monoclinic Li₂MnSiO₄ (Pc, no. 7) | DFT-HSE06 | volume 10.7 Å³/atom [observed: Li2MnSiO4 (Pmn21): volume 10.52 Å³/atom (295 K, diffraction)]
InWO3 (Pm-3m) | DFT-r2SCAN | volume 12.6 Å³/atom
rhombohedral YCrNbO₇ (R-3, no. 148) | r²SCAN+rVV10 | volume 12.9 Å³/atom
hexagonal RbNbO₃ (P6₃mc, no. 186) | DFT-r2SCAN | volume 15.1 Å³/atom [observed: RbNbO3 (P-1): volume 17.24 Å³/atom (diffraction)]
orthorhombic AgTiVO₅ (P2₁2₁2₁, no. 19) | DFT-r2SCAN | volume 13.1 Å³/atom
orthorhombic GeSeS₃ (Pbcm, no. 57) | r²SCAN+rVV10 | volume 26.4 Å³/atom
tetragonal LaAg₃SnO₅ (I4/mmm, no. 139) | r²SCAN+rVV10 | volume 15.6 Å³/atom
tetragonal Er₄Fe₂NiCuC₄ (P4₂/mmc, no. 131) | DFT-r2SCAN | volume 15.0 Å³/atom
ZnRuF7 (Imma) | r²SCAN+rVV10 | volume 14.1 Å³/atom
Bi2IrTe5 (C2/m) | r²SCAN+rVV10 | volume 30.6 Å³/atom
triclinic Cu₃ZnO₄ (P-1, no. 2) | DFT-r2SCAN | volume 10.1 Å³/atom
rhombohedral Pd₂Ir₂S₅ (R-3m, no. 166) | r²SCAN+rVV10 | volume 16.3 Å³/atom
orthorhombic MnSi (Cmcm, no. 63) | DFT-r2SCAN | volume 12.4 Å³/atom [observed: MnSi (P213): volume 11.82 Å³/atom (diffraction)]
hexagonal WO₃ (P6₃, no. 173) | r²SCAN+rVV10 | volume 14.6 Å³/atom [observed: WO3 (P21/c): volume 13.22 Å³/atom (diffraction)]
tetragonal Ga₂MoO₆ (P4₂/mnm, no. 136) | r²SCAN+U | volume 10.3 Å³/atom
tetragonal AlPO₄ (I4/m, no. 87) | DFT-r2SCAN | volume 12.9 Å³/atom [observed: AlPO4 (P3121): volume 12.89 Å³/atom (diffraction)]
orthorhombic CdBeSe₂ (Pna2₁, no. 33) | DFT-HSE06 | volume 22.2 Å³/atom
orthorhombic BaLaSbO₅ (Pna2₁, no. 33) | DFT-r2SCAN | volume 15.2 Å³/atom
Ca5CAs2 (P21/c) | DFT-r2SCAN | volume 25.4 Å³/atom
tetragonal ZnGaSe₂ (I-42m, no. 121) | r²SCAN+rVV10 | volume 24.8 Å³/atom
tetragonal Nb₄CrC₄ (I4/m, no. 87) | DFT-r2SCAN | volume 12.2 Å³/atom
Pd2CdPb (Fm-3m) | r²SCAN+rVV10 | volume 18.2 Å³/atom
Cu2Ta2Se5 (P21) | r²SCAN+rVV10 | volume 21.8 Å³/atom
orthorhombic Sc₃InSe₄ (Pmm2, no. 25) | r²SCAN+rVV10 | volume 23.3 Å³/atom
monoclinic FeCo₈Ir₃B₄ (Pm, no. 6) | DFT-r2SCAN | volume 10.1 Å³/atom
LiNbO3-type ZnSnO₃ (R3c, no. 161) | DFT-r2SCAN | volume 11.2 Å³/atom
triclinic RhZn₃As₃ (P1, no. 1) | r²SCAN+rVV10 | volume 18.3 Å³/atom
tetragonal SrTa₃Au (I4mm, no. 107) | DFT-r2SCAN | volume 23.1 Å³/atom
HfTaN3 (Cmcm) | B3LYP | volume 11.3 Å³/atom
orthorhombic ScNbF₇ (Imma, no. 74) | r²SCAN+rVV10 | volume 16.1 Å³/atom
Zn2InAsN4 (Pc) | DFT-r2SCAN | volume 12.4 Å³/atom
hexagonal Sc₂(SeO₃)₃ (P6₃/m, no. 176) | r²SCAN+rVV10 | volume 15.2 Å³/atom [observed: volume 15.68 Å³/atom (diffraction)]